## 4H-PbI2, 2D sheet, 1 layer
DFT (LDA) results
calculated smallest direct gap: 2.801 eV
observed: PbI2 (P63mc): optical gap = 2.58 eV (nanostructure, 3 layers, 3 nm, 4 K, exciton photoluminescence peak wavelength)

## (010)-oriented InGa2AlP4 surface (Cm, No. 8), 9.9 Å film
DFT-PBE results
electron affinity: 4.29 eV

## 6R-TaS2 (R3m, No. 160), 2D sheet, 2 layers
optB88-vdW results
remark: doubtful
work function: 6.17 eV
observed: TaS2 (P63/mmc): work function = 5.6 eV

## (100)-oriented FeCoNi surface (Imm2, No. 44), 4.9 Å film
DFT-PBE results
work function: 4.28 eV

## AgCuIn4 (I422, No. 97), substitutional Ge on the In site, 25% Ge
DFT-r2SCAN results
density of states within about 0.4 eV of the Fermi level: 0.306 states/eV per atom

## (010)-oriented PdSeS surface (P21/c, No. 14), 8.6 Å film
DFT-PBEsol results
electron affinity: 4.77 eV

## GaBAl4N6 (Cm, No. 8)
DFT (LDA) results
electron effective mass: 0.33 m_e

## GeBi2Te4, substitutional Cd on the Bi site (site 2 of 2) in a sheet, 1 in 8
DFT-PBEsol results
lattice constant a: 4.233 Å
height between the outermost atoms: 11.13 Å
mean distance from the doped site to its 6 nearest neighbours: 3.041 Å
change in area per atom: -1.063 %

## SnGeO4 (P21/c, No. 14), substitutional In on the Sn site, 16.7% In
DFT-PBE results
lattice constant a: 5.558 Å
lattice constant b: 4.701 Å
lattice constant c: 5.565 Å
mean distance from the doped site to its 6 nearest neighbours: 2.144 Å
change in volume per atom: 0.805 %

## Zr3C2 (R-3c), (0001) surface, 10.7 Å film
vdW-DF-C09 results
remark: doubtful: it includes the strain energy of another functional's geometry
surface energy: 1.49 J/m2

## FePt, (110) surface slab, about 11 Å thick ({100} on the underlying cubic axes), with Si for the outermost Fe
DFT-PBE results
magnetic moment: 1.05 μB/atom

## Sc2V (P-6m2), (11-20) surface, 4.7 Å film
DFT-PBEsol results
magnetic moment: 0.56 μB/atom

## SiGeO4 (P63, No. 173)
WC results
remark: doubtful: it includes the strain energy of another functional's geometry
energy of mixing from SiO2 and GeO2 in the P6322 structure: 12.23 meV/atom

## Sc2InGaO6 (R3)
DFT-PBEsol results
volume: 11.4 Å³/atom

## (11-20)-oriented NiCuIn surface (P3m1, No. 156), 6.5 Å film
DFT-PBE results
density of states within about 0.2 eV of the Fermi level: 0.586 states/eV per atom

## ZrSe3 (P21/m, No. 11)
r²SCAN+D3(BJ) results
volume: 24.0 Å³/atom
observed: volume = 23.89 Å³/atom (diffraction)

## NbMoN2 (P3m1, No. 156)
PET-OMat-S (machine-learned potential) results
elastic constant C44: 220.5 GPa

## PtPd (I41/amd), (110) surface, 7.0 Å film
DFT-PBE results
calculated band gap: 0.00 eV

## hexagonal TaSi2
DFT-PBE results
density of states within about 0.2 eV of the Fermi level: 0.339 states/eV per atom

## YNi5 (P6/mmm, No. 191)
DFT-PBE results
density of states within about 0.4 eV of the Fermi level: 1.119 states/eV per atom
spin polarisation near the Fermi level: -31.58 %
largest spin moment on one atom: 0.381 μB

## Al2TeSe, sheet
DFT-PBE results
remark: doubtful
electron affinity: 3.80 eV

## (11-20)-oriented GdEuO2 surface (R3m, No. 160), 7.7 Å film
DFT-PBE results
mean distance to the nearest neighbour: 2.218 Å
distance between the film's outermost nuclei: 6.034 Å
shortest distance between two atoms: 2.158 Å

## Zn4SeS3 (P-43m, No. 215)
Stillinger-Weber (force field) results
energy of mixing from ZnS and ZnSe in the F-43m structure: 11.78 meV/atom

## (110)-oriented TiPtSi surface (F-43m, No. 216), 8.3 Å film
PET-OMAD-S (machine-learned potential) results
surface energy: 2.19 J/m2

## (010)-oriented CoNiCuAl3 surface (Amm2, No. 38), 4.1 Å film
DFT-r2SCAN results
density of states within about 0.2 eV of the Fermi level: 0.500 states/eV per atom

## CsKBr2, (11-20) film, about 7 Å thick, with Tl for the outermost Cs
PBE0@PBE results
electron affinity: 1.67 eV

## (010)-oriented RhSi surface (P21/c, No. 14), 6.9 Å film
DFT-PBEsol results
remark: doubtful: it includes the strain energy of another functional's geometry
surface energy: 2.12 J/m2

## ZnCdCu2F8 (I422, No. 97)
DFT-HSE06 results
largest spin moment on one atom: 0.820 μB

## Al2CTe (R3m, No. 160)
PBE0 results
calculated smallest direct gap: 1.721 eV

## S-MgCuAl2
PBE+D4 results
density of states within about 0.4 eV of the Fermi level: 0.257 states/eV per atom

## (10-11)-oriented GeSb2Se4 surface (R-3m, No. 166), 10.6 Å film
DFT (LDA) results
work function: 5.18 eV

## Pd3B (Pnma, No. 62)
PET-MAD-S 1.6 (machine-learned potential) results
volume: 12.8 Å³/atom
observed: volume = 12.49 Å³/atom (diffraction)